Q: What does DFT (PBE) give for a (010)-oriented monoclinic ordered PtGe0.5Si0.5 surface [P2_1/m] (3.7 Å film)?
A: The average nearest-neighbor distance ⟨d_NN⟩ is 2.469 Å, the slab thickness between the outermost nuclei is 2.991 Å and the minimum interatomic distance is 2.436 Å.

Task: estimate the PBEsol+D3(BJ) result for neutral Vac_Ga (next to 1 As and 3 P) in rhombohedral ordered In0.6Ga0.4P0.4As0.6 [R3m] (30-atom cell).
Answer: calculated energy separation between the highest filled and lowest empty states 0.000 eV

Q: What does DFT (PBEsol) give for trigonal Au3AgIn [P3m1] (remark: doubtful)?
A: The mean density of states in a window of roughly ±0.4 eV centred on E_F is 0.309 states/eV per atom.

Q: What does GFN1-xTB (tight binding) give for monoclinic Co2NiPtSi8 [P2/m]?
A: The bulk elastic modulus is 128 GPa.

Q: What does DFT (PBEsol) give for F_O (site 1 of 6) in monoclinic La3YO6 [Pm] (16.7% F)?
A: The cell spin magnetic moment is 1 μ_B and the max. atomic spin moment m_s is 0.211 μ_B.

Q: What does HSE06@PBE give for a nanosheet of tetragonal MgPb3O4 [I4mm] (2 layers)?
A: The calculated band-gap energy is 3.5 eV.

Q: What does DFT (PBE) give for Nb_Hf in cubic Hf4Co7Ge6 [Im-3m] (12.5% Nb)?
A: The unit-cell edge length a is 7.838 Å, the average distance from the dopant site to its 12 nearest neighbors is 2.774 Å and the volume change per atom is -0.552 %.

Task: estimate the DFT-LDA result for a (11-20)-oriented trigonal ordered In0.5Al0.5As surface [P3m1] (4.1 Å film).
Answer: ionization potential (IP) 5.6 eV

Task: estimate the DFT (PBE) result for a neutral Zr vacancy in HfZrO4 [I41/a] (24-atom cell).
Answer: mean outward relaxation of the nearest neighbours around the defect 0.543 Å and maximum host-atom displacement 1.294 Å

Task: estimate the DFT (PBE) result for orthorhombic SnSeS [Imma].
Answer: Debye temperature Θ_D from the average sound velocity 235.4 K

Task: estimate the DFT (PBE) result for tetragonal Ga4BiSb3 [I4mm] (remark: doubtful).
Answer: c-axis length 10.29 Å

Task: estimate the HSE06@PBE result for AlIn3O6 [R3].
Answer: calculated band-gap energy 3.1 eV

Task: estimate the rigid-ion Morse (force field) result for a (0001)-oriented ilmenite-type zinc metatitanate surface [R-3] (13.8 Å film).
Answer: E_surf 1.0 J/m2

Q: What does PET-OMAD-S (machine-learned potential) give for a (001)-oriented cubic potassium tetrathioantimonate surface [I-43m] (7.7 Å film)?
A: The E_surf is 0.2 J/m2.

Q: What does GLLB-SC give for monoclinic ordered GeS0.2Se0.4Te0.4 [Cm]?
A: The calculated minimum direct energy gap is 0.558 eV.

Task: estimate the revTPSS result for a neutral Se vacancy (site 1 of 3) in Ta2Se5 [Pbam] (28-atom cell) (remark: doubtful).
Answer: cell spin magnetic moment 0.403 μ_B and max. atomic spin moment m_s 0.058 μ_B

Task: estimate the HSE06@PBE result for a (11-20)-oriented rhombohedral ordered PbSe0.5Te0.5 surface [R-3m] (9.0 Å film).
Answer: ionization potential (IP) 5.1 eV

Task: estimate the r2SCAN meta-GGA result for Ti [Fm-3m].
Answer: mean density of states in a window of roughly ±0.4 eV centred on E_F 1.551 states/eV per atom, free-carrier plasma energy averaged over all directions 5.656 eV and ρ_0λ averaged over transport directions 5.915 10⁻¹⁶ Ω m²
Experimentally, Ti (P63/mmc) has a plasma energy of 2.52 eV (Drude fit by eye to infrared optical constants).

Task: estimate the DFT (PBEsol) result for trigonal Hf4Al2CN [P-3m1].
Answer: cell volume per atom 16 Å³ per atom

Q: What does r2SCAN meta-GGA give for a (11-20)-oriented wurtzite indium(III) nitride surface (3.6 Å film)?
A: The E_surf is 1.3 J/m2.

Q: What does DFT (PBE) give for hexagonal tungsten diphosphide [P-6m2]?
A: The Hill-averaged shear modulus G_H is 82.12 GPa, the E_Hill is 208.0 GPa, the ν_VRH is 0.266, the longitudinal wave velocity of the polycrystalline aggregate is 5.625 km/s, the transverse elastic wave velocity in the polycrystal is 3.174 km/s and the Debye temperature Θ_D from the average sound velocity is 411.3 K.
Measurements on WP2 (orthorhombic Cmc2_1, Cmc21) find a Debye temperature of 564 K (single crystal, calorimetric, heat capacity).

Task: estimate the DFT (PBE) result for the (010) surface of SnGeO4 [Cmmm] (13.3 Å film).
Answer: conduction band minimum below the vacuum level 6.6 eV

Q: What does DFT (PBE) give for Al_Si (site 2 of 2) in tetragonal YSi2NbO8 [I-4] (1 in 4)?
A: The cell spin magnetic moment is 1 μ_B and the max. atomic spin moment m_s is 0.072 μ_B.

Task: estimate the PET-OMat-S (machine-learned potential) result for Pb_Lu in hexagonal lutetium(III) oxide (under -1.5% of biaxial strain in the (0001) plane, 1 in 12).
Answer: substitution energy 7.5 eV